First-principles data

Mg1 Sc2 Se4, 2D form by PBEsol → mean NN distance 2.536 Å, separation of the outermost nuclei along the surface normal 9.821 Å, cell parameter a 4.089 Å, mean bond length between the Sc site and its 4 nearest neighbours 2.556 Å
hexagonal In1 P1 (P63/mmc) by LDA → incompressibility 87 GPa; vs measured: In1 P1 (F-43m): bulk modulus = 71 GPa (from measured elastic constants)